Computed values

## pyrochlore Sn2Ta2O7, based on the r2SCAN crystal structure
HSE06 with spin-orbit coupling results
calculated smallest direct band-gap energy E_g,dir: 2.30 eV

## RuB2-type OsB2
vdW-DF-cx results
K_0: 320 GPa
lab value: bulk modulus = 343 GPa (equation of state)

## spinel ZnCr2S4
r2SCAN+D4 results
remark: the highest polar mode's
TO phonon wavenumber at the Brillouin zone centre: 377 1/cm

## Ba5(BO3)3F (space group Pnma)
r2SCAN0 results
calculated smallest direct band-gap energy E_g,dir: 6.71 eV
lab value: optical gap = 5.42 eV (orthorhombic, Sr5(BO3)3F type, single crystal, 80 K, optical absorption)

## A15 Cr3Ga
r2SCANh results
a: 4.938 Å
lab value: a = 4.64 Å (Cr3Si type)

## Mn2SiO4 olivine
BLYP results
formation enthalpy: -2.06 eV per atom
lab value: formation enthalpy = -1678.5 kJ/mol, or -2.4852 eV/atom (tephroite, 298 K)

## Tl2Te3 (space group Cc)
PBEsol results
a: 11.781 Å
lattice constant b: 6.624 Å
unit-cell edge length c: 10.128 Å
lattice parameter β: 122.37 deg

## α-FeP4 (space group P21/c)
r2SCAN-L results
formation enthalpy: -0.35 eV per atom

## UAl3 (space group Pm-3m)
MS2 results
a: 4.239 Å
lab value: a = 4.254 Å (ordered Cu3Au type)

## In4(P2S6)3 (space group P21/c)
optB86b-vdW results
a: 6.828 Å
lattice constant b: 10.567 Å
unit-cell edge length c: 18.284 Å
lattice parameter β: 107.44 deg

## orthorhombic I
LDA results
a: 7.146 Å
lattice constant b: 4.333 Å
unit-cell edge length c: 9.524 Å
lab value: a = 7.159, b = 4.691, c = 9.801 Å (100 K, diffraction, on the paper's own axes)

## Ni2TiSn (space group Fm-3m)
PBEsol results
average volume per atom: 13.8 Å^3/atom
lab value: volume = 14.11 Å³/atom (diffraction)

## anglesite (PbSO4) (space group Pnma)
PBE+D3 results
remark: D3 may have made this false
formation enthalpy: -1.51 eV per atom
lab value: formation enthalpy = -920 kJ/mol (anglesite, 298 K)

## TiNiSb (space group F-43m)
LDA results
Ti spin moment: 0.00 μ_B

## NaSb (space group P21/c)
PBE results
lattice constant b: 6.413 Å
unit-cell edge length c: 12.562 Å
lattice parameter β: 117.38 deg
lab value: a = 6.8, b = 6.34, c = 12.48 Å (experimental cell quoted from Crystal Structures 1, on the paper's own axes)

## CsLu7S11 (space group Cmce), lattice parameters and atomic positions from r2SCAN+rVV10
PBE0 results
calculated electronic band gap: 3.47 eV